Calculations on monoclinic Na3MnO3 [P2_1/c, no. 14] with PBE+U yield a ΔH_f of -1.78 eV per atom.

Calculations on BiSb [R3m] with DFT (PBE) (remark: without LO-TO splitting) yield an ω_max(Γ) of 123 cm-1.

With rSCAN, we obtain for hexagonal La2O2S a calculated E_gap of 3.40 eV.

Calculations on hexagonal MoFeSn [P6_3/mmc, no. 194] ((0001) biaxial strain, ε_∥ = -3%, ε_⊥ = 0) with DFT (PBEsol) yield a mean nearest-neighbour distance of 2.553 Å, a minimum first-shell distance around Mo of 2.659 Å and a longest Mo bond length in the first coordination shell of 2.831 Å.

Calculations on tetragonal MnCuAlSn [P4mm, no. 99] with DFT (PBE) yield a magnetic moment of 0.00 μB per atom.

Calculations on orthorhombic H2Mg2SiO5 [Imm2, no. 44] (+1% biaxial strain parallel to (001)) with r2SCAN meta-GGA yield an average electron effective mass of 0.47 m₀.

Calculations on trigonal Pd2Mg3 [P-3m1, no. 164] (with the lattice vectors of Pd2In3) with DFT (PBEsol) yield a density of electronic states g(E) within roughly 0.2 eV on either side of the Fermi level of 0.389 states/eV per atom, a Drude ħω_p (rms average over x, y and z) of 6.342 eV, an intraband plasma frequency ω_p (E ∥ ab) of 6.245 eV, a c-axis Drude plasma frequency of 6.532 eV, a ρ × λ (directional average) of 11.01 10⁻¹⁶ Ω m² and a (ρλ)_ab of 11.52 10⁻¹⁶ Ω m².

Calculations on tetragonal V4Ni3P8 [P-4m2, no. 115] with DFT (PBE) yield a volume per atom of 12.8 Å^3/atom.

With DFT (PBEsol), we obtain for cubic TaMoW2 [F-43m, no. 216] (with the lattice vectors of TaNbW2) a lowest q = 0 optical phonon frequency ν_opt (minus sign if imaginary) of 163.3 cm-1.

Calculations on alpha-AlF3 [R-3c] (at 4 GPa) with DFT (PBEsol) yield a calculated E_gap of 7.95 eV. As measured, AlF3 (R-3c) at ambient pressure has a band gap of 11.0 eV (approximate value).

Calculations on tetragonal SrZn2Sb2 [P-4m2, no. 115] with DFT (PBE) yield a volume per atom of 27.8 Å^3/atom. As measured, SrZn2Sb2 (P-3m1) has a volume of 27.06 Å³/atom (diffraction).

With GFN1-xTB (tight binding), we obtain for tetragonal CoNiSi4 [P4/mmm, no. 123] (uniaxial strain ε = -2% along [001]) (remark: without LO-TO splitting) an ω_max(Γ) of 352 cm-1.

Calculations on GaSb (with the lattice vectors of AlSb) with r2SCAN meta-GGA (remark: without LO-TO splitting) yield an ω_max(Γ) of 217 cm-1. Measurements on unstrained GaSb (zinc blende, F-43m) find a highest zone-centre phonon of 225.6 cm⁻¹ (Raman scattering).

With DFT (PBE), we obtain for hexagonal CoSe [P6_3/mmc, no. 194] (with the lattice vectors of TiSe) a magnetic moment of 0.46 μB per atom.

Calculations on SnHfO4 [Cmmm] with LDA (VWN) yield a calculated lowest direct bandgap of 2.008 eV.

Calculations on LiGeTaO5 [C2/c] (+1.2% uniaxial strain along [010]) with HSE06@PBE yield a calculated lowest direct bandgap of 5.790 eV.